First-principles data

At the PBE level, HfTiO4 (Cmmm) shows a heat of formation of -3.3 eV per atom. Experiment gives HfTiO4 (orthorhombic alpha-PbO2 type, disordered, Pbcn) a formation enthalpy of -2034 kJ/mol, or -3.513 eV/atom (powder, 298 K, oxide-melt solution calorimetry with tabulated oxide enthalpies).

At the PBEsol level, FePdAs2Se2 (P21) (under an applied pressure of 2.5 GPa) (remark: doubtful) shows a reciprocal of the direction-averaged inverse hole effective mass of 0.860 m_0.

According to GFN1-xTB (tight binding), Mo2SSe3 (P-3m1) (+0.75% biaxial strain in the (0001) plane) (remark: doubtful: it relaxed to a cell whose proportions differ from the given one's by over 8%) has a theoretical Eg^dir of 1.063 eV.

According to r2SCAN, Ti2NbCu3 (P3m1) (at 15 GPa) has a density of states within about 0.2 eV of the Fermi energy of 0.952 states/eV per atom.

According to r2SCAN, ordered CuIn0.5Al0.5O2 (C2/m) ((001) biaxial strain, ε∥ = +1%, ε⊥ = 0) has a conduction-band effective mass of 0.52 m_0.

According to LDA, YSc2N3 (Cmcm) (under uniaxial strain of -2.25% in the [010] direction, other dimensions fixed) has a theoretical bandgap energy of 0.4 eV.

At the LDA level, KLaTi2O6 (Pmm2) shows a theoretical bandgap energy of 1.8 eV.

At the HSE06+D3(BJ)-ATM level, ordered W0.5Mo0.5Se2 (Pmmn) (uniaxial [010] strain of +0.5%) shows a theoretical bandgap energy of 1.3 eV. Experiment gives W0.5Mo0.5Se2 (monolayer, P63/mmc) an optical gap of 1.57 eV (monolayer, 300 K, photoluminescence).

At the PBE level, Ba2ZrNbO6 (P4/mmm) shows a heat of formation of -3.1 eV per atom.

According to LDA, 3C-Ag has a C44 of 57.88 GPa. Experimentally, it has a C44 of 46.1 GPa.

According to r2SCAN, LiCo2GaO4 (C2/m) has a mean atomic volume of 10 Å^3/atom.

According to PBEsol, ScInAl2O6 (P-3m1) (uniaxial [11-20] strain of +2%) has a cell parameter a of 3.240 Å, a length of lattice vector c of 11.62 Å, a theoretical density of 4.803 g/cm^3, a mean nearest-neighbour distance of 1.920 Å, a d_min(Al–first shell) of 1.852 Å and a maximum first-shell Al–neighbour separation r_max of 1.888 Å.

At the r2SCAN level, a nanosheet of Sb2Te3 shows an electron affinity of 4.0 eV.

At the PBE level, Sc3In2AlN6 (C2/m) (+3% biaxial strain in the (001) plane) shows a mean atomic volume of 12 Å^3/atom.

According to rev-vdW-DF2, a nanosheet of ordered W0.5Mo0.5STe (biaxially strained in plane by +1.2%) has an electron affinity of 4.0 eV.

At the r2SCAN level, a nanosheet of ordered Ta0.5Nb0.5SSe (biaxially strained in plane by -0.8%) shows a vacuum work function of 5.0 eV.